Simulation summary

BGaLi$_2$S$_4$ (#7)
functional: a calculation of effective masses (r2SCAN on HSE06's structure, without spin-orbit coupling)
conduction-band density of states effective mass: 2.23 m_0
DOS effective mass m$_d$* for holes: 1.09 m_0
average hole effective mass: 0.89 m_0
minimum energy separation to the next conduction band for states near the CBM: 0.07 eV
m*$_e$ along the lightest axis: 0.70 m_0
effective electron mass m$_n$* in the direction of largest mass: 1.59 m_0

La2Lu3YMoSb2 (Amm2), (011) surface
functional: r²SCAN
surface energy σ: 0.94 J/m2

GaNi$_2$Zn (#4)
functional: r²SCAN
magnetic moment per atom: 0.00 μB/atom

AlGaTe$_3$ (#9)
functional: r2SCAN+rVV10
formation enthalpy: -0.45 eV/atom

AlLiS$_4$Zn$_2$(110) surface (#7)
functional: r²SCAN
surface energy σ: 0.50 J/m2

GdNaO$_{48}$V$_{16}$Zn$_6$ (#1)
functional: r²SCAN
shear modulus: 38 GPa
Young's modulus E: 97 GPa

ClLi (#216)
functional: r2SCAN+rVV10
V/N: 20.1 Å³ per atom
experimental value: ClLi (Fm-3m): volume = 17.00 Å³/atom (diffraction)

MoNiPd (Pmmn), (012) surface, no spin
functional: r²SCAN
work function: 4.57 eV